According to HSE06 hybrid DFT, rhombohedral Ni₃AgCu₂Sb₂ in #160 has a theoretical band gap of 0.00 eV.

At the evGW0@r²SCAN level, orthorhombic Sr₂HgAsSb in #36 (-0.5% biaxial strain in the (001) plane) shows a theoretical band gap of 0.36 eV.

According to DFT-LDA, β-tellurium trioxide (-0.8% uniaxial strain along [0001]) has a theoretical band gap of 1.54 eV. Experiment gives unstrained TeO3 (VF3-type rhombohedral (phase I, beta-TeO3), R-3c) a band gap of 3.25 eV (powder).

According to HSE06 hybrid DFT, Sc4GeTe3 in Pm-3m (+2% biaxial strain in the (001) plane) has a theoretical band gap of 0.00 eV.

According to HSE12s, B2 lanthanum bismuthide has a theoretical band gap of 0.00 eV. Experimentally, LaBi (NaCl type, Fm-3m) has a band gap of 0 eV (a metal, no gap).

At the PBEsol+DMFT level, monoclinic FeCo₃Pt in #11 (at 4 GPa) shows a theoretical band gap of 0.00 eV.

At the HSE06@PBE level, rhombohedral CsLuCl₂Br₂ in #160 (at 2 GPa) shows a theoretical band gap of 5.74 eV.

According to DFT (PBEsol), monoclinic La₂RhPdB₂N₂ in #5 (remark: doubtful: it relaxed to a cell whose proportions differ from the given one's by over 8%) has a theoretical band gap of 0.00 eV.

At the DFT-LDA level, triclinic C₆H₈N₃O₅Re in #2 shows a theoretical band gap of 2.95 eV.

According to HSE06+D3, orthorhombic sulfur dioxide (SO₂) in #41 (at 1 GPa) has a theoretical band gap of 4.28 eV.

According to DFT (PBEsol), orthorhombic Fe₃CuPtNi₇ in #47 has a theoretical band gap of 0.00 eV.

According to DD-r²SCANH, orthorhombic ordered Sc₀.₂₅In₀.₂₅Al₀.₅N in #65 (at 6 GPa) has a theoretical band gap of 3.77 eV.

According to PBEsol+DMFT, monoclinic RhSbSe₄ in #12 has a theoretical band gap of 0.00 eV.

At the HSE06+D3 level, triclinic C₁₁H₈BrN₃O in #2 shows a theoretical band gap of 3.24 eV.

According to vdW-DF3-opt2, monoclinic Au₃Ga₃S₃Te₂Se in #8 has a theoretical band gap of 0.00 eV.

According to PBEsol+DMFT, CrAl3 in I4/mmm (+2% uniaxial strain along [001]) (remark: not the ground state) has a theoretical band gap of 0.00 eV.

According to PBEsol+DMFT, 1T-Nb₂CS₂ (at 1 GPa) has a theoretical band gap of 0.00 eV. Experiment gives Nb2CS2 (MXene) at ambient pressure a band gap of 0 eV (a metal, no gap).

According to MS2, Ag3Zn2F7 in I4/mmm (at 16 GPa) has a theoretical band gap of 1.13 eV.

At the DFT (PBEsol) level, Ti3Ga4 in Immm (on the lattice of Zr3Ga4) shows a theoretical band gap of 0.00 eV.

According to HSE06 hybrid DFT, rhombohedral GaBiSe₂ in #166 has a theoretical band gap of 0.00 eV.

According to vdW-DF-cx, a 2D sheet of SnMgSSe (+2.25% biaxial strain in its plane) has a theoretical band gap of 1.31 eV.

According to optB88-vdW, triclinic ZnAs₂F₁₂ in #2 (at 1.5 GPa) has a theoretical band gap of 4.35 eV.

At the HSE06@PBE level, ferroelectric orthorhombic zirconia shows a theoretical band gap of 5.89 eV. Experiment gives ZrO2 (phase not stated) a band gap of 5.8 eV.

At the mBEEF level, monoclinic Y₂Al₃Si₂ in #12 (-3.6% biaxial strain in the (100) plane, other dimensions held) shows a theoretical band gap of 0.00 eV.